Relaxed structures from a DFT study of interstitial Fe in BN (F-43m)

They can include metastable forms, forms that only their symmetry keeps from distorting, and reference structures, such as a clean host or a free molecule. Many lattices were held, and may come from another functional.

A supercell with the defect (32 B, 1 Fe and 32 N atoms, charge -1, net moment 1 μB), relaxed in r2SCAN:
65
Lattice="0 7.2267 0 -7.2267 0 0 0 0 7.2267" pbc="T T T"
B -3.655 0.004 0.046
B -3.63 3.631 0.001
B -1.806 5.426 0
B -1.938 1.937 0.132
B -0.233 0.187 0.231
N -4.535 2.713 0.905
N -0.925 2.76 0.945
N -6.325 4.51 0.885
N -2.716 4.525 0.909
N -4.532 6.323 0.909
N -6.353 0.939 0.951
N -2.801 0.931 0.995
N -0.939 6.301 0.965
B -1.852 0.004 1.848
B -3.65 1.813 1.844
B -0.013 1.837 1.833
B -5.425 3.615 1.787
B -1.808 3.631 1.824
B -7.225 5.4 1.794
B -3.613 5.426 1.806
B -5.423 7.224 1.797
N -4.513 0.905 2.706
N -0.915 0.9 2.721
N -6.316 2.718 2.692
N -2.711 2.713 2.728
N -4.499 4.507 2.692
N -0.901 4.49 2.685
N -6.281 6.301 2.658
N -2.715 6.323 2.725
B -7.205 7.175 3.525
B -5.379 1.813 3.573
B -1.803 1.799 3.646
B -7.213 3.602 3.578
B -3.594 3.615 3.618
B -5.389 5.395 3.583
B -1.779 5.403 3.603
B -3.603 7.224 3.617
N -0.751 6.131 4.329
N -6.206 0.921 4.399
N -2.757 0.939 4.547
N -4.498 2.718 4.51
N -0.89 2.72 4.502
N -6.264 4.432 4.458
N -2.692 4.51 4.518
N -4.465 6.301 4.475
B -7.097 1.877 5.29
B -7.142 5.299 5.336
B -3.64 1.836 5.433
B -5.384 3.602 5.406
B -1.799 3.615 5.428
B -3.6 5.4 5.419
B -5.332 7.175 5.399
Fe -0.219 0.108 5.639
B -2.037 0.187 5.653
N -6.135 6.131 6.172
N -4.527 0.9 6.336
N -6.309 2.72 6.31
N -2.751 2.76 6.346
N -4.491 4.49 6.321
N -0.89 4.51 6.31
N -2.771 6.301 6.36
N -1.256 0.959 6.677
B -5.452 1.799 7.223
B -0.008 3.615 7.219
B -5.409 5.403 7.2

A supercell with the defect (108 B, 1 Fe and 108 N atoms, charge -1, net moment 1 μB), relaxed in r2SCAN:
217
Lattice="0 10.84 0 -10.84 0 0 0 0 10.84" pbc="T T T"
B -5.441 1.819 0.017
B -7.237 3.615 0.003
B -0.016 3.621 0.005
B -3.654 3.657 0.018
B -5.43 5.428 0.004
B -1.814 5.429 0.007
B -3.617 7.229 0.005
B -5.431 9.03 0.007
B -1.809 9.044 0.002
B -7.235 10.838 0.004
B -3.67 0.012 0.06
B -1.955 1.952 0.148
B -0.248 0.199 0.243
N -6.337 0.907 0.914
N -8.144 2.708 0.903
N -4.55 2.733 0.927
N -9.941 4.519 0.904
N -6.336 4.523 0.909
N -2.73 4.544 0.923
N -8.132 6.321 0.902
N -4.526 6.33 0.911
N -0.907 6.326 0.905
N -9.941 8.129 0.899
N -6.329 8.127 0.906
N -2.716 8.128 0.909
N -8.139 9.94 0.901
N -4.55 9.935 0.933
N -2.824 0.94 1.017
N -9.975 0.951 0.961
N -0.937 2.783 0.969
N -0.954 9.922 0.98
B -9.056 0.006 1.807
B -5.444 0.003 1.827
B -7.242 1.81 1.809
B -9.042 3.617 1.807
B -5.44 3.625 1.818
B -1.825 3.657 1.847
B -7.234 5.423 1.805
B -3.625 5.435 1.818
B -0.005 5.426 1.808
B -9.039 7.229 1.796
B -5.426 7.23 1.809
B -1.812 7.229 1.811
B -7.237 9.036 1.802
B -3.626 9.033 1.819
B -0.011 9.03 1.815
B -1.867 0.012 1.863
B -3.676 1.825 1.869
B -0.024 1.851 1.851
N -8.139 0.906 2.711
N -4.557 0.911 2.75
N -0.927 0.918 2.737
N -9.946 2.733 2.732
N -6.337 2.716 2.718
N -2.734 2.733 2.743
N -8.134 4.519 2.707
N -4.528 4.527 2.721
N -0.913 4.539 2.731
N -9.937 6.322 2.703
N -6.327 6.325 2.71
N -2.717 6.33 2.719
N -8.132 8.128 2.702
N -4.523 8.129 2.716
N -0.909 8.122 2.719
N -9.945 9.936 2.713
N -6.333 9.935 2.714
N -2.74 9.935 2.743
B -7.227 0 3.607
B -3.634 0.003 3.637
B -0.008 0.003 3.619
B -9.038 1.812 3.615
B -5.437 1.811 3.631
B -1.824 1.819 3.634
B -7.232 3.616 3.612
B -3.625 3.625 3.633
B -0.005 3.627 3.626
B -9.034 5.42 3.604
B -5.424 5.424 3.617
B -1.811 5.428 3.623
B -7.225 7.225 3.605
B -3.616 7.23 3.62
B -0.001 7.219 3.606
B -9.031 9.029 3.601
B -5.422 9.033 3.615
B -1.814 9.03 3.624
N -9.935 0.904 4.513
N -6.323 0.905 4.516
N -2.721 0.907 4.531
N -8.127 2.714 4.511
N -4.524 2.716 4.531
N -0.909 2.717 4.527
N -9.935 4.52 4.51
N -6.323 4.518 4.517
N -2.716 4.523 4.529
N -8.123 6.316 4.504
N -4.516 6.325 4.52
N -0.904 6.315 4.509
N -9.927 8.114 4.497
N -6.315 8.124 4.509
N -2.713 8.127 4.522
N -8.113 9.93 4.495
N -4.521 9.935 4.526
N -0.905 9.931 4.518
B -5.414 0 5.421
B -7.213 1.807 5.406
B -3.616 1.81 5.435
B 0.001 1.808 5.421
B -9.03 3.617 5.409
B -5.419 3.616 5.425
B -1.81 3.615 5.431
B -10.836 5.413 5.407
B -7.22 5.416 5.414
B -3.612 5.423 5.428
B -9.021 7.211 5.4
B -5.412 7.225 5.419
B -1.8 7.213 5.409
B -10.826 9.009 5.397
B -7.21 9.025 5.403
B -3.608 9.036 5.43
B -9.004 10.83 5.389
B -1.811 10.838 5.429
N -8.09 0.903 6.283
N -4.518 0.906 6.332
N -0.901 0.893 6.32
N -9.926 2.721 6.303
N -6.318 2.714 6.321
N -2.71 2.708 6.337
N -8.12 4.512 6.314
N -4.514 4.519 6.327
N -0.902 4.522 6.317
N -9.923 6.295 6.295
N -6.311 6.316 6.316
N -2.709 6.321 6.325
N -8.101 8.107 6.294
N -4.509 8.128 6.325
N -0.894 8.083 6.278
N -9.876 9.908 6.255
N -6.302 9.93 6.306
N -2.708 9.94 6.333
B -10.802 10.782 7.129
B -3.614 0.006 7.25
B -8.979 1.812 7.172
B -5.422 1.812 7.231
B -10.837 3.625 7.213
B -7.215 3.617 7.223
B -3.614 3.617 7.235
B -9.02 5.408 7.214
B -5.411 5.42 7.227
B -1.805 5.42 7.228
B -10.819 7.188 7.188
B -7.207 7.211 7.215
B -3.603 7.229 7.232
B -8.992 8.998 7.185
B -5.408 9.029 7.224
B -1.775 9.014 7.21
B -7.196 10.83 7.197
B -1.798 1.795 7.258
N -0.736 9.74 7.933
N -9.809 0.912 8.002
N -6.319 0.904 8.128
N -8.11 2.721 8.119
N -4.539 2.733 8.139
N -0.895 2.728 8.119
N -9.929 4.519 8.123
N -6.317 4.52 8.128
N -2.711 4.519 8.135
N -8.102 6.295 8.116
N -4.51 6.322 8.13
N -0.898 6.315 8.122
N -9.868 8.023 8.061
N -6.303 8.114 8.121
N -2.706 8.129 8.134
N -8.061 9.908 8.069
N -4.519 9.936 8.138
N -2.767 0.951 8.168
B -10.709 1.875 8.902
B -10.745 8.904 8.939
B -5.426 0.003 9.042
B -7.228 1.808 9.032
B -9.02 3.625 9.03
B -5.432 3.627 9.039
B -1.812 3.621 9.049
B -10.837 5.42 9.03
B -7.214 5.413 9.029
B -3.614 5.426 9.038
B -8.995 7.188 9.012
B -5.413 7.219 9.034
B -1.801 7.231 9.031
B -7.203 9.009 9.019
B -3.622 9.03 9.045
B -8.935 10.782 8.995
B -3.658 1.851 9.057
Fe -0.227 0.108 9.261
B -2.049 0.199 9.281
N -9.739 9.739 9.769
N -8.127 0.893 9.934
N -9.926 2.728 9.928
N -6.334 2.717 9.943
N -8.124 4.522 9.935
N -4.538 4.539 9.946
N -0.908 4.522 9.941
N -9.929 6.315 9.932
N -6.315 6.315 9.937
N -2.712 6.326 9.94
N -8.085 8.083 9.928
N -4.526 8.122 9.942
N -0.889 8.124 9.922
N -6.325 9.931 9.939
N -4.544 0.918 9.96
N -2.776 2.783 9.971
N -2.786 9.922 9.987
N -1.266 0.975 10.3
B -9.065 1.795 10.831
B -9.034 5.42 10.838
B -10.838 7.231 10.834
B -7.216 7.213 10.833
B -9.017 9.014 10.808

A supercell with the defect (32 B, 1 Fe and 32 N atoms, charge -1, net moment 1 μB), relaxed in HSE06 with r2SCAN's correction to the forces for the k-mesh:
65
Lattice="0 7.1949 0 -7.1949 0 0 0 0 7.1949" pbc="T T T"
B -3.642 0.009 0.049
B -5.433 1.795 0.002
B -3.62 3.62 0.008
B -1.803 5.407 0.004
B -1.938 1.936 0.139
B -0.239 0.195 0.235
N -4.522 2.704 0.908
N -0.928 2.752 0.948
N -6.304 4.493 0.889
N -2.711 4.507 0.912
N -4.518 6.298 0.912
N -6.332 0.939 0.953
N -2.794 0.93 0.995
N -0.943 6.276 0.966
B -5.404 0.003 1.793
B -1.848 0.009 1.843
B -3.64 1.812 1.841
B -0.019 1.834 1.83
B -5.406 3.605 1.786
B -1.807 3.62 1.821
B -3.602 5.408 1.803
B -0.004 5.381 1.792
N -4.5 0.904 2.701
N -0.918 0.899 2.715
N -6.296 2.709 2.688
N -2.707 2.704 2.723
N -4.486 4.49 2.687
N -0.905 4.474 2.68
N -6.261 6.276 2.654
N -2.711 6.298 2.719
B -7.177 7.149 3.516
B -3.592 0.003 3.605
B -5.361 1.814 3.562
B -1.801 1.795 3.634
B -7.188 3.591 3.568
B -3.585 3.605 3.607
B -5.372 5.377 3.573
B -1.78 5.383 3.59
N -0.759 6.108 4.318
N -6.187 0.922 4.388
N -6.244 4.415 4.445
N -2.752 0.939 4.533
N -4.487 2.709 4.497
N -0.894 2.71 4.49
N -2.688 4.493 4.505
N -4.453 6.276 4.462
B -7.071 1.873 5.272
B -7.117 5.28 5.318
B -3.629 1.834 5.415
B -5.367 3.591 5.389
B -1.797 3.603 5.409
B -3.591 5.381 5.4
B -5.315 7.149 5.378
Fe -0.223 0.109 5.619
B -2.034 0.194 5.635
N -6.117 6.108 6.154
N -4.514 0.899 6.314
N -6.289 2.71 6.29
N -2.747 2.752 6.324
N -4.479 4.474 6.301
N -0.893 4.493 6.289
N -2.765 6.276 6.338
N -1.256 0.961 6.652
B -0.013 3.603 7.193
B -5.389 5.383 7.176

A supercell with the defect (32 B, 1 Fe and 32 N atoms, charge -1, net moment 1 μB), relaxed in PBEsol with r2SCAN's correction to the forces for the k-mesh:
65
Lattice="0 7.2134 0 -7.2134 0 0 0 0 7.2134" pbc="T T T"
B -3.65 0.009 0.049
B -5.446 1.798 0.001
B -3.63 3.627 0.009
B -0.012 3.612 0
B -1.81 5.418 0.006
B -1.934 1.938 0.131
B -0.243 0.174 0.227
N -6.349 0.934 0.949
N -4.534 2.709 0.91
N -0.929 2.757 0.949
N -6.321 4.505 0.895
N -2.72 4.515 0.916
N -4.529 6.314 0.918
N -2.795 0.931 0.992
N -0.95 6.287 0.973
B -5.418 0.004 1.798
B -1.852 0.009 1.846
B -3.646 1.817 1.842
B -0.019 1.836 1.83
B -5.421 3.615 1.792
B -1.813 3.627 1.827
B -3.613 5.421 1.809
B -0.005 5.395 1.801
N -4.508 0.906 2.705
N -0.921 0.904 2.719
N -6.312 2.718 2.693
N -2.713 2.709 2.73
N -4.5 4.502 2.697
N -0.909 4.486 2.69
N -6.278 6.294 2.664
N -2.721 6.314 2.725
B -7.198 7.177 3.523
B -3.602 0.004 3.614
B -5.369 1.823 3.566
B -1.805 1.798 3.643
B -7.208 3.603 3.579
B -3.595 3.615 3.617
B -5.389 5.395 3.585
B -1.795 5.399 3.598
N -0.774 6.132 4.324
N -6.199 0.94 4.396
N -2.753 0.934 4.546
N -4.496 2.718 4.508
N -0.898 2.719 4.502
N -6.266 4.435 4.462
N -2.699 4.505 4.518
N -4.468 6.294 4.475
B -7.085 1.886 5.282
B -7.147 5.294 5.344
B -3.634 1.836 5.429
B -5.382 3.603 5.405
B -1.804 3.612 5.422
B -3.605 5.395 5.415
B -5.327 7.177 5.395
Fe -0.203 0.094 5.612
B -2.032 0.174 5.653
N -6.128 6.132 6.184
N -4.523 0.904 6.331
N -6.305 2.719 6.308
N -2.752 2.757 6.338
N -4.494 4.486 6.319
N -0.899 4.504 6.309
N -2.777 6.287 6.36
N -1.241 0.964 6.65
B -5.402 5.399 7.205
